{"compound": "zinc silicate phase II", "system": "(001)-plane biaxial strain: -3%", "method": "GGA-PBEsol", "atomic volume [Å3/atom]": 11.0, "experiment": "unstrained Zn2SiO4 (R-3): volume 12.52 Å³/atom (diffraction)"}
{"compound": "CuGaW2O8", "space_group": "P2", "method": "GGA-PBE", "atomic volume [Å3/atom]": 11.1}
{"compound": "V3Se4", "space_group": "C2/m", "system": "FM state", "method": "GGA-PBEsol", "atomic volume [Å3/atom]": 17.1, "experiment": "V3Se4 (C2/m): volume 18.24 Å³/atom (diffraction)"}
{"compound": "Au5Bi", "space_group": "R32", "system": "+0.8% uniaxial strain along [1-100]", "method": "PET-MAD-S 1.6 (machine-learned potential)", "remark": "doubtful: it relaxed to a cell whose proportions differ from the given one's by over 8%", "atomic volume [Å3/atom]": 19.4}
{"compound": "TiSnS4", "space_group": "P-3m1", "system": "(0001)-plane biaxial strain: +2.4%", "method": "PBE+D3(BJ)", "atomic volume [Å3/atom]": 21.0}
{"compound": "PbZr3O4F6", "space_group": "Fm-3m", "system": "external pressure of 12 GPa", "method": "r2SCAN meta-GGA", "atomic volume [Å3/atom]": 11.0}
{"compound": "Sc4Cr6RuGe6", "space_group": "I4mm", "method": "GGA-PBE", "atomic volume [Å3/atom]": 16.1}
{"compound": "CSiO4", "space_group": "P63", "method": "GGA-PBE", "atomic volume [Å3/atom]": 11.7}